DFT results

## CaTl3 (space group Pm-3m)
LDA results
density of states within about 0.2 eV of the Fermi level: 0.613 states/eV per atom

## ZrN (space group Fm-3m), at the lattice parameters of TiN
optB88-vdW results
density of states within about 0.2 eV of the Fermi level: 0.260 states/eV per atom
mean Fermi velocity: 12.22 10⁵ m/s

## L21 MnRu2Si, ε_biax = +1.5% in the (001) plane
RPBE results
density of states within about 0.2 eV of the Fermi level: 0.578 states/eV per atom
mean Fermi velocity: 2.952 10⁵ m/s
spin polarisation near the Fermi level: 95.47 %
largest spin moment on one atom: 2.842 μB

## PNiSe3 (space group C2/m), P = 4.5 GPa
r²SCAN+rVV10 results
density of states within about 0.2 eV of the Fermi level: 0.634 states/eV per atom

## CuCl2 (space group P-3m1)
PBE+D3(BJ) results
density of states within about 0.2 eV of the Fermi level: 1.188 states/eV per atom
mean Fermi velocity: 1.306 10⁵ m/s
spin polarisation near the Fermi level: -98.58 %
largest spin moment on one atom: 0.526 μB
energy relative to the P4/mmm structure: -189.4 meV/atom
expt.: CuCl2 (C2/m): ordered moment = 0.5 μB (for Cu, at 2 K, by neutron diffraction, on a powder)

## fcc Ni
PBE results
density of states within about 0.2 eV of the Fermi level: 1.684 states/eV per atom
mean Fermi velocity: 2.782 10⁵ m/s
spin polarisation near the Fermi level: -79.32 %
shear modulus (Hill average): 92.77 GPa
Young's modulus (Hill average): 240.2 GPa
elastic constant C11: 270.8 GPa
expt.: shear modulus = 76 GPa (fcc), Young's modulus = 207 GPa (fcc, average), C11 = 250.8 GPa (10 MHz pulse-echo)

## CuS (space group P4_2/mmc), [100] axis strained uniaxially by +0.8%
optB88-vdW results
density of states within about 0.2 eV of the Fermi level: 0.407 states/eV per atom
mean Fermi velocity: 5.965 10⁵ m/s
energy relative to the unstrained cell: 0.293 meV/atom
uniaxial stress, positive in tension: 0.661 GPa

## HfTi4N5 (space group R-3m), -1% biaxial strain in the (0001) plane
PBEsol results
density of states within about 0.2 eV of the Fermi level: 0.415 states/eV per atom
energy relative to the unstrained cell: 3.327 meV/atom
mean in-plane stress, positive in tension: -5.377 GPa

## MoReS4, 2D form
WC results
density of states within about 0.2 eV of the Fermi level: 0.553 states/eV per atom

## TiN (space group Fm-3m), at the lattice parameters of HfN
PBE+SOC results
density of states within about 0.2 eV of the Fermi level: 0.544 states/eV per atom
mean Fermi velocity: 5.769 10⁵ m/s

## PbZnSe2 (space group I4/mcm), at the lattice parameters of PbZnTe2
LDA results
remark: doubtful
density of states within about 0.2 eV of the Fermi level: 0.077 states/eV per atom

## TiMoCN (space group P3m1)
PBEsol results
density of states within about 0.2 eV of the Fermi level: 0.877 states/eV per atom
mean Fermi velocity: 2.595 10⁵ m/s

## TaMoN2 (space group Imm2)
PBE results
density of states within about 0.2 eV of the Fermi level: 0.357 states/eV per atom
mean Fermi velocity: 4.854 10⁵ m/s

## MnPtSb (space group P42/mmc)
PBEsol results
density of states within about 0.2 eV of the Fermi level: 0.460 states/eV per atom
spin polarisation near the Fermi level: -11.31 %
largest spin moment on one atom: 3.984 μB
expt.: MnPtSb (F-43m): ordered moment = 4.02 μB (for Mn, XMCD sum rules)

## ZrW2HfSi4 (space group Pmm2), P = 4 GPa
r2SCAN results
density of states within about 0.2 eV of the Fermi level: 0.355 states/eV per atom

## CoFe3 (space group P4/mmm)
PW91 results
density of states within about 0.2 eV of the Fermi level: 0.670 states/eV per atom
mean Fermi velocity: 3.044 10⁵ m/s
spin polarisation near the Fermi level: 12.73 %
largest spin moment on one atom: 2.534 μB

## NiAuAl (space group I-4m2)
PBEsol results
density of states within about 0.2 eV of the Fermi level: 0.576 states/eV per atom
mean Fermi velocity: 6.330 10⁵ m/s

## TaNb2CN2 (space group Imm2)
PBE results
density of states within about 0.2 eV of the Fermi level: 0.286 states/eV per atom

## ErNi4Ag (space group F-43m), -1.5% biaxial strain in the (001) plane
r2SCAN results
remark: doubtful: the run may have ended in a false, metastable or unconverged electronic or spin state
density of states within about 0.2 eV of the Fermi level: 1.433 states/eV per atom
spin polarisation near the Fermi level: -78.03 %
largest spin moment on one atom: 2.713 μB
energy relative to the unstrained cell: 98.56 meV/atom
mean in-plane stress, positive in tension: -4.150 GPa

## ordered PtSi0.25Ge0.75 (space group Pm), ε_biax = -1% in the (010) plane
PW91 results
density of states within about 0.2 eV of the Fermi level: 0.241 states/eV per atom

## Cu7Co (space group Pmmm)
vdW-DF-C09 results
density of states within about 0.2 eV of the Fermi level: 0.608 states/eV per atom
spin polarisation near the Fermi level: -46.63 %
largest spin moment on one atom: 1.488 μB

## Nb5VN3 (space group Cm), -0.75% biaxial strain in the (001) plane
r²SCAN+rVV10 results
density of states within about 0.2 eV of the Fermi level: 0.414 states/eV per atom

## Na6GeTe (space group P-6m2)
WC results
density of states within about 0.2 eV of the Fermi level: 0.243 states/eV per atom

## CoNiPAs (space group Pmm2)
WC results
density of states within about 0.2 eV of the Fermi level: 0.599 states/eV per atom